First-principles data

| crystal | symmetry | system | experiment | functional | remark | result |
|---|---|---|---|---|---|---|
| Al$_2$ZnSe$_4$ | I$\bar{4}$2m, No. 121 | (110) biaxial strain, ε = +2% | unstrained Al2ZnSe4 (I-4): volume = 23.58 Å³/atom (diffraction) | DFT-HSE06 | - | atomic volume 25 A^3/atom |
| Pd$_5$Pt | P$\bar{6}$m2, No. 187 | - | - | DFT-r2SCAN | doubtful | total EPC strength λ 0.822 |
| AlYSc$_2$N$_4$ | P3m1, No. 156 | - | - | SCAN+rVV10 | - | calculated bandgap energy 2.1 eV |
| Mg$_3$Ti$_4$ | P6/mmm, No. 191 | - | - | SCAN | - | heat of formation 0.3 eV/atom |
| Co$_2$Sc$_3$Mg | P4/mmm, No. 123 | - | - | DFT-PBEsol | - | K$_0$ 75 GPa |
| H | Pa-3 | at 2 GPa | - | HSE06+D3 | doubtful: two programs disagree under rVV10 | minimum optical phonon frequency ω$_{min}$ at the Γ point (imaginary modes negative) 94.64 cm^-1 |
| 2H-GaS | - | shear strain of +2.4% between the [1$\bar{1}$00] and [0001] directions | unstrained GaS (P63/mmc): smallest direct gap = 2.92 eV (modulated reflectance at room temperature) | GW (G0W0 from HSE06) | - | calculated minimum direct band gap 3.433 eV |
| BiScO$_3$ | C2/m, No. 12 | - | BiScO3 (C2): volume = 13.73 Å³/atom (diffraction) | SevenNet-0+D3(BJ) (machine-learned potential) | - | atomic volume 14 A^3/atom |
| PtAg | P4/nmm, No. 129 | periodic 2/2 multilayer | - | HSEsol+SOC | - | calculated bandgap energy 0.0 eV |
| CaGe$_2$Zn$_2$ | I4/mmm, No. 139 | - | a = 4.21, c = 10.85 Å (ThCr2Si2 type) | DFT-r2SCAN | - | mass per unit volume 5.473 g cm⁻³; mean nearest-neighbor separation 2.665 Å; unit-cell parameter a 4.254 Å; average of the 5 shortest interatomic distances from the Ge site 2.537 Å |
| AgLaLi$_2$I$_6$ | P$\bar{3}$m1, No. 164 | - | - | DFT-HSE06 | doubtful | direction-averaged hole mass m$_h$ (harmonic mean) 1.780 mₑ |
| Heusler Co$_2$MnGe | - | +1.6% strain along [111], no Poisson relaxation | unstrained Co2MnGe (Fm-3m): ordered moment = 3.25 μB (for Mn, XMCD) | DFT-PBEsol | - | density of states within about 0.2 eV of the Fermi energy 0.324 states/eV per atom; Fermi velocity averaged over the Fermi surface 5.023 10⁵ m/s; spin polarisation in the vicinity of the Fermi level 96.71 %; largest atomic spin magnetic moment 3.005 μ_B; E(ε) − E(0) 3.586 meV atom⁻¹; σ (uniaxial, tension positive) 6.157 GPa |
| cubic CdCsCl$_3$ | - | - | volume = 28.12 Å³/atom (diffraction) | DFT-PBEsol | - | atomic volume 28 A^3/atom |
| Hg$_3$MgS$_2$Se$_2$ | R3m, No. 160 | lattice parameters set to MgCd$_3$S$_2$Se$_2$ values | - | DFT-PBEsol | - | minimum optical phonon frequency ω$_{min}$ at the Γ point (imaginary modes negative) 18.36 cm^-1 |
| CdMgGe$_2$As$_4$ | I$\bar{4}$, No. 82 | +2% strain along [100], no Poisson relaxation | - | DFT-HSE06 | - | calculated minimum direct band gap 0.877 eV; E(ε) − E(0) 2.857 meV atom⁻¹; σ (uniaxial, tension positive) 1.816 GPa |
| In$_3$Ca$_3$S$_3$ICl$_2$ | Cm, No. 8 | - | - | optB88-vdW | doubtful: it includes the strain energy of another functional's geometry | formation energy referenced to the R3m phases of CaInSCl and CaInSI 2.610 meV atom⁻¹ |
| LaSc2Ga3 | P4/mmm | -0.8% biaxial strain in the (001) plane | - | DFT-r2SCAN | - | calculated bandgap energy 0.0 eV |
| ZnMg$_2$O$_3$ | I4/mmm, No. 139 | -2.4% [110] uniaxial strain | - | DFT-PBEsol | - | atomic volume 9 A^3/atom |
| MgTiPt2 | P4/mmm | - | - | DFT (LDA) | - | atomic volume 15 A^3/atom |
| Sr$_7$BaSi$_{16}$ | Pm, No. 6 | - | - | DFT-r2SCAN | - | conduction-band effective mass 0.43 mₑ |
| Al$_2$Ga$_2$Ba$_2$Se$_5$S$_3$ | P1, No. 1 | - | - | r²SCAN+D4 | - | orientationally averaged electronic relative permittivity ε$_r$,∞ 4.843; static refractive index n(0) averaged over directions 2.201 |
| AlAuSe$_2$ | C2/c, No. 15 | - | - | DD-RSH-CAM | - | calculated bandgap energy 1.9 eV |
| CuIrZr | Cmcm, No. 63 | 20 GPa | - | TM | - | atomic volume 15 A^3/atom |
| GaZnNb$_4$C$_2$ | P$\bar{6}$m2, No. 187 | - | - | DFT-PBEsol | - | heat of formation -0.5 eV/atom |